Calculated properties

| Crystal | Symmetry | observed | Method | Result |
|---|---|---|---|---|
| MgO6Ti2V | No. 146 | - | r2SCAN+U | maximum local spin magnetic moment μ_spin within a sphere 2.02 μ_B |
| VMoPt4 | Pmmm | - | r²SCAN | maximum local spin magnetic moment μ_spin within a sphere 1.16 μ_B |
| ZrVAs | I4/mmm | - | r²SCAN | maximum local spin magnetic moment μ_spin within a sphere 1.15 μ_B; mean spin-splitting energy over the uppermost 1 eV of the occupied bands 0.239 eV; mean spin-splitting energy over the first 1 eV of the unoccupied bands 0.21 eV |
| AlBa2Cu2F12 | No. 2 | - | r²SCAN | maximum local spin magnetic moment μ_spin within a sphere 1.02 μ_B |
| Cl8Cu2KTi | No. 2 | - | r2SCAN+U+rVV10 | maximum local spin magnetic moment μ_spin within a sphere 0.32 μ_B |
| CsNp2Rb3S6 | No. 12 | - | r2SCAN+rVV10 | maximum local spin magnetic moment μ_spin within a sphere 2.87 μ_B |
| CdO4V2 | No. 88 | CdO4V2 (I41/amd): ordered moment = 1.19 μB (powder, for V) | r2SCAN+U | maximum local spin magnetic moment μ_spin within a sphere 1.54 μ_B; altermagnetic stabilisation energy, min E_other − min E_AM -3.2 meV per magnetic atom |
| AuF2O6S2 | No. 2 | - | r2SCAN+rVV10 | maximum local spin magnetic moment μ_spin within a sphere 0.55 μ_B |
| GdNaSe2 | No. 166 | - | r2SCAN+rVV10 | maximum local spin magnetic moment μ_spin within a sphere 6.99 μ_B |
| Bi2NiO8Te | No. 65 | - | r2SCAN+U | maximum local spin magnetic moment μ_spin within a sphere 1.70 μ_B |
| CoPd2Pt5 | No. 139 | - | r²SCAN | maximum local spin magnetic moment μ_spin within a sphere 2.34 μ_B |
| olivine GeMn2S4 | - | ordered moment = 4.7 μB (orthorhombic, for Mn, 4.2 K) | r²SCAN | maximum local spin magnetic moment μ_spin within a sphere 4.34 μ_B; mean spin-splitting energy over the uppermost 1 eV of the occupied bands 0.021 eV; mean spin-splitting energy over the first 1 eV of the unoccupied bands 0.020 eV; altermagnetic stabilisation energy, min E_other − min E_AM 6.5 meV per magnetic atom |